Computed values

## ZnHfN2 in I-42d, no. 122
r²SCAN results
electron density of states mass: 0.63 m_e
effective density of conduction states at 300 K: 1.2e+19 per cm³
distance to the next conduction band: 0.31 eV
hole mass: 1.6 m_e
hole density of states mass: 6.4 m_e
effective density of valence states at 300 K: 4.1e+20 per cm³

## LaAs2 in Cc, no. 9
r²SCAN results
mean Bader basin volume (La): 22.1 Å³
mean Bader basin volume (As): 27.3 Å³

## Ba6AuZn5 in Cmmm, no. 65
r²SCAN results
electrons per atom (filled shells, Ba 5p): 6.0
band centre from the Fermi level (filled shells, Ba 5p): -14.11 eV
electrons per atom (filled shells, Au 5d): 9.9
band centre from the Fermi level (filled shells, Au 5d): -4.37 eV
electrons per atom (filled shells, Zn 3d): 10
band centre from the Fermi level (filled shells, Zn 3d): -7.21 eV

## Ba2ScO4 in I4/mmm
r²SCAN results
width of hyperbolic range: 0.43 eV
mean interband ε2 from 800 to 2500 nm: 5.1

## Rb3PbF6 in P2_1/c, no. 14
r²SCAN results
energy of formation: -2.68 eV/atom

## Y6P3SeS2 in C2/m, no. 12
r²SCAN results
interband ε2 (3 eV): 4.9
interband ε2 (5 eV): 7.3

## V2CrPt8 in C2/m, no. 12
r²SCAN results
states at the Fermi level per eV per atom of its element (V 3d): 1.62
states at the Fermi level per eV per atom of its element (Cr 3d): 0.92
states at the Fermi level per eV per atom of its element (Pt 5d): 0.52

## C20H20CuN10O8 in P-1, no. 2
r2SCAN+rVV10 shifted to the HSE06 gap results
refractive index at long wavelengths: 1.72
electronic permittivity: 2.96
refractive index at 589 nm: 1.75
birefringence at long wavelengths: 0.377
birefringence at 589 nm: 0.409
Abbe number: 31

## GaGeSbSe in P3m1, no. 156
HSE06 results
theoretical band gap: 0.69 eV

## MnSn2SbSe5 in Cmc2_1, no. 36
r2SCAN+rVV10 results
gap slope with pressure: 11.7 meV/GPa
theoretical gap slope with log volume: -0.38 eV
theoretical least direct gap slope with log volume: -1.12 eV
log moment slope with log volume: 0.30
hydrostatic bulk modulus: 32.2 GPa

## PaC2 in I4/mmm, no. 139
r²SCAN results
field gradient Vzz (C): -3.47 ×10²¹ V/m²
field gradient's asymmetry (C): 0.00

## SrCuAg in P-6m2, no. 187
r²SCAN results
elastic constant (C11): 84.4 GPa
elastic constant (C12): 48.0 GPa
elastic constant (C13): 31.7 GPa
elastic constant (C33): 51.0 GPa
elastic constant (C44): 23.5 GPa

## AgAsO2 in C2, no. 5
r²SCAN results
electrons per atom (filled shells, Ag 4d): 9.9
band centre from the valence band top (filled shells, Ag 4d): -2.60 eV
electrons per atom (filled shells, As 4s): 1.2
band centre from the valence band top (filled shells, As 4s): -8.70 eV
electrons per atom (filled shells, As 4p): 1.8
band centre from the valence band top (filled shells, As 4p): -5.16 eV

## NaC3H2O3N3·H2O in P-1, no. 2
r2SCAN+rVV10 results
volume: 9.4 Å³/atom
measured: volume = 9.97 Å³/atom (296 K, diffraction)

## Y5HfRh6 in Immm, no. 71
r²SCAN results
elastic constant (C11): 175 GPa
elastic constant (C12): 108 GPa
elastic constant (C13): 92.3 GPa
elastic constant (C22): 160 GPa
elastic constant (C23): 110 GPa
elastic constant (C33): 167 GPa

## CaRhF5 in C2/c, no. 15
r2SCAN shifted to the HSE06 gap results
refractive index at long wavelengths: 1.60
electronic permittivity: 2.55
refractive index at 589 nm: 1.63
birefringence at long wavelengths: 0.079
birefringence at 589 nm: 0.115
Abbe number: 26